- LiCa2FeN2 (space group P42/mcm): r²SCAN atomic volume 15.5 Å^3/atom
- UCo4B4 (space group P42/nmc): r²SCAN atomic volume 9.8 Å^3/atom [observed: volume 10.16 Å³/atom (diffraction)]
- HgGeF6 (space group R-3): r²SCAN+rVV10 atomic volume 12.9 Å^3/atom
- Li2RhCd intermetallic (space group F-43m): r²SCAN atomic volume 15.3 Å^3/atom